DFT results

Task: estimate the DFT-PBE result for Pb2CdSeTe2 in I4mm, #107.
Answer: atomic volume 31.5 A^3/atom

Task: estimate the DFT-PBE result for a sheet of Pb2SSe (-1% uniaxial strain in its plane, at right angles to a shortest lattice vector) (remark: doubtful).
Answer: ionization potential 4.39 eV

Q: What does SevenNet-l3i5 (machine-learned potential) give for strontium titanium niobium oxide (Sr2TiNbO6) in P4/mmm, #123?
A: The VRH shear modulus G is 79.55 GPa, the polycrystalline Young's modulus (Hill) is 205.5 GPa, the elastic stiffness c11 is 264.8 GPa, the elastic stiffness c12 is 129.3 GPa, the elastic stiffness c13 is 97.01 GPa and the elastic stiffness c33 is 303.6 GPa.

Q: What does DFT (LDA) give for yttrium iron oxide (YFeO3) in P63/mmc, #194 (under biaxial strain of +4.5% in the (0001) plane) (remark: not the ground state; doubtful)?
A: The strain energy is 15.12 meV atom⁻¹ and the average in-plane stress (tensile positive) is 5.267 GPa.

Task: estimate the rev-vdW-DF2 result for 1T-PtSe2 ([0001] axis strained uniaxially by +1%).
Answer: atomic volume 21.2 A^3/atom
Experiment gives unstrained PtSe2 (P-3m1) a volume of 20.18 Å³/atom (diffraction).

Q: What does rev-vdW-DF2 give for CuTe in Fm-3m?
A: The density of states within about 0.2 eV of the Fermi energy is 0.522 states/eV per atom, the average Fermi velocity is 9.130 10⁵ m/s, the VRH shear modulus G is 23.62 GPa, the polycrystalline Young's modulus (Hill) is 64.29 GPa, the ν_VRH is 0.361 and the longitudinal sound speed in the polycrystalline material is 3.740 km s⁻¹.

Task: estimate the DFT-PBE result for scandium rhenium germanide (ScRe6Ge6) in P6/mmm, #191.
Answer: crystallographic density Dx 12.56 g/cm^3, ⟨dNN⟩ 2.648 Å, lattice constant a 5.351 Å, unit cell dimension c 8.517 Å and mean Re-site bond distance (CN = 10) 2.683 Å

Q: What does DFT-PBEsol give for NaGe3P3 in Pmc21 (-1% biaxial strain in the (001) plane)?
A: The calculated Eg (direct) is 1.450 eV.

Task: estimate the SevenNet-l3i5 (machine-learned potential) result for the Ti-Ta-Ru compound TiTaRu2 in P4/mmm, #123.
Answer: atomic volume 15.3 A^3/atom

Task: estimate the PBE+D3(BJ) result for WMoSe2Te2 in P3m1 (at 0.5 GPa).
Answer: ΔV/V0 -0.962 %

Q: What does DFT-PBEsol give for CoCu2 in P-3m1?
A: The c-axis Drude plasma frequency is 6.395 eV, the ⟨ρλ⟩ (orientational average) is 6.680 10⁻¹⁶ Ω m², the product of resistivity and electron mean free path in the ab plane is 6.144 10⁻¹⁶ Ω m² and the ρ0λ along c is 8.093 10⁻¹⁶ Ω m².

Q: What does PET-OMAD-S (machine-learned potential) give for the W-Mo-Ru compound WMoRu6 in P-6m2, #187?
A: The atomic volume is 13.8 A^3/atom.

Q: What does DFT-PBE give for magnesium zinc selenide (MgZnSe2) in P3m1, #156 (ordered, space group P3m1, 12% unlike pairs)?
A: The crystallographic density Dx is 4.085 g/cm^3, the ⟨dNN⟩ is 2.520 Å, the lattice constant a is 4.137 Å and the unit cell dimension c is 27.16 Å.

Task: estimate the SevenNet-l3i5 (machine-learned potential) result for zirconium titanium vanadium carbide (Zr2TiVC4) in Pmmm, #47.
Answer: atomic volume 11.5 A^3/atom

Task: estimate the rev-vdW-DF2 result for Fe2PCl in P4mm, #99 ([110] axis strained uniaxially by +1%).
Answer: net magnetization 1.07 Bohr magnetons per atom

Task: estimate the DFT-PBE result for indium gallium phosphide (InGaP2) in R-3m, #166.
Answer: atomic volume 19.2 A^3/atom

Task: estimate the DFT (LDA) result for gallium aluminum nitride (Ga5AlN6) in P31m, #157 (remark: doubtful: it includes the strain energy of another functional's geometry).
Answer: ΔEf -0.92 eV per atom

Task: estimate the DFT-PBE result for titanium molybdenum carbide (Ti4MoC5) in R-3m, #166.
Answer: lattice constant a 3.060 Å, unit cell dimension c 37.74 Å, crystallographic density Dx 5.655 g/cm^3, ⟨dNN⟩ 2.164 Å, shortest bond length from Mo to its first coordination sphere 2.175 Å and distance from Mo to its farthest first-shell neighbor 2.175 Å

Task: estimate the DFT-PBEsol result for W3Mn3Pt2 in P-6m2 (+1.5% biaxial strain in the (11-20) plane).
Answer: density of states within about 0.2 eV of the Fermi energy 0.965 states/eV per atom, strain energy 8.968 meV atom⁻¹ and average in-plane stress (tensile positive) 7.005 GPa

Q: What does vdW-DF-C09 give for Cd2SSe in P3m1, #156 (ordered, space group P3m1, 12% unlike pairs) (remark: doubtful: it includes the strain energy of another functional's geometry)?
A: The total energy with respect to the P3m1 configuration with 25% unlike-atom pairs is -0.181 meV atom⁻¹.

Task: estimate the DFT-PBEsol result for lithium manganese oxide (LiMn2O3) in C2/c, #15 (under biaxial strain of +3% in the (100) plane) (remark: not the ground state).
Answer: distance from Li to its farthest first-shell neighbor 2.207 Å and ε⊥ (normal to the (100) plane) -2.519 %

Task: estimate the DFT-PBEsol result for the Li-Al compound Li3Al5 in P2/m, #10.
Answer: calculated electronic band gap 0.00 eV

Task: estimate the DFT-PBE result for cubic perovskite SrNbO3 ([110] axis strained uniaxially by -1.5%).
Answer: lowest optical-branch frequency at the BZ center (negative for an imaginary mode) 77.19 cm^-1

Task: estimate the LDA+SOC result for C15 ZrV2 (under biaxial strain of -3.6% in the (001) plane).
Answer: density of states within about 0.2 eV of the Fermi energy 1.827 states/eV per atom

Task: estimate the DFT-HSE06 result for a sheet of GeI2.
Answer: calculated electronic band gap 2.81 eV

Task: estimate the DFT-PBEsol result for cubic perovskite PbSnO3 in Pm-3m, #221.
Answer: calculated electronic band gap 0.64 eV
Experiment gives PbSnO3 (Fd-3m) a band gap of 2.8 eV (powder, UV-vis diffuse reflectance).

Task: estimate the DFT (LDA) result for In2GaAlO6 in P-6m2 (-1.5% biaxial strain in the (0001) plane).
Answer: strain energy 6.031 meV atom⁻¹ and average in-plane stress (tensile positive) -5.964 GPa

Task: estimate the DFT-PBE result for Ca3Ag3P2Bi in P-6, #174 (remark: without LO-TO splitting).
Answer: highest Γ-point phonon frequency 222 cm^-1

Task: estimate the DFT-r2SCAN result for cadmium mercury zinc sulfide (Cd2HgZnS4) in P3m1, #156.
Answer: conduction-band effective mass 0.13 m_e

Q: What does r2SCAN+D3(BJ) give for Na3AsS4 in I-43m, #217?
A: The calculated Eg (direct) is 1.868 eV.

Task: estimate the DFT (LDA) result for Tl2SbBr in P-6m2, #187.
Answer: calculated electronic band gap 0.00 eV

Task: estimate the PBE0@PBE result for lithium bismuth oxide (LiBiO3) in C2/c, #15 (same cell size and shape as LiNbO3).
Answer: calculated Eg (direct) 3.671 eV
When unstrained LiBiO3 (Pccn) is measured, the optical gap is 1.8 eV (diffuse reflectance).